crystal & space group & system & functional & remark & total magnetic moment per atom [μ_B/atom] & experiment \\
\hline
Fe5SiAs & P4/mmm & - & HSE06 & - & 1.92 & - \\
TiCrSi3C5 & P3m1 & - & PBEsol & - & 0.20 & - \\
Ni7Ge & Fm-3m & (001) plane strained biaxially by +3.6%, remaining dimensions unchanged & MS1 & - & 0.50 & - \\
FeO2 & P42nm & - & WC & - & 0.00 & - \\
CsCl-type CoTi & - & under +6.75% shear between [001] and [110] & r2SCAN+rVV10 & - & 0.44 & - \\
FeSi & P6/mmm & on the lattice of FeGe & TM & - & 0.67 & unstrained FeSi (phase not stated): saturation moment per atom = 0.1 μB (5 K, disordered alloy, per Fe atom, magnetisation measurements) \\
PtNb2V & P42/mmc & - & rSCAN & - & 0.23 & - \\
CoNi3S4 & P-43m & - & r2SCAN & - & 0.18 & - \\
SnGaMn & I4mm & - & HISS & - & 0.00 & - \\
Ir2NiCo9 & P-62m & - & r2SCAN+rVV10 & - & 1.48 & - \\
Ga2Fe2S5 & P-3m1 & - & rVV10 & not the ground state & 0.81 & - \\
MgFeO2 & P4/mmm & - & PBEsol & - & 1.00 & - \\
inverse Heusler CoMn2Si & - & - & HISS & - & 2.25 & - \\
NiCoLa2O6 & R-3 & - & optB88-vdW & - & 0.22 & - \\
Ru2Si3 & I4/mmm & - & r2SCAN & - & 0.25 & - \\
MnIrCoPb & F-43m & at 12 GPa & LAK & - & 1.32 & - \\
FeMn2CrTi2 & C2/m & - & r2SCAN+rVV10 & doubtful & 0.57 & - \\
Pt3CoO6 & Cmmm & under 4 GPa pressure & PBEsol & not the ground state & 0.30 & - \\
Ni2GeO4 & Fd-3m & under 16 GPa pressure & HSE06 & - & 0.57 & - \\
Zr4FeNi & P4/mmm & - & LDA & - & 0.05 & - \\
GaV3O8 & Cm & -3.6% strain along [010], no Poisson relaxation & r2SCAN+D3(BJ) & - & 0.17 & - \\
ULi3O4 & I4/mmm & +3% strain along [100], no Poisson relaxation & HISS & - & 0.12 & - \\
Ga2NiS4 & C2/m & ε_[010] = -3%, uniaxial & rVV10 & - & 0.00 & - \\
GaMoOI4 & C2 & - & rVV10 & - & 0.14 & - \\
FeK2GeTe4 & I-42m & ε_[001] = +1%, uniaxial & WC & - & 0.50 & - \\
ZnCo2V & Fm-3m & - & TM & - & 0.25 & - \\
CuCo3Ti4 & Pmmm & - & LDA & - & 0.00 & - \\
Co3PdC & Pm-3m & - & AM05+SOC & - & 0.80 & - \\
GdCuO2 & P63/mmc & at 1.5 GPa & PBEsol & - & 1.75 & - \\
Co2MnGe & Fm-3m & under 5 GPa pressure & PBEsol & - & 1.25 & Co2MnGe (Fm-3m): net moment = 1.25 μB/atom (at 5 K, by SQUID magnetometry, on a polycrystal) \\
Li2MoOF5 & Cm & - & MVS & - & 0.11 & - \\
NiIrBa2O6 & Fm-3m & (001)-plane biaxial strain: +3% & LDA & - & 0.00 & - \\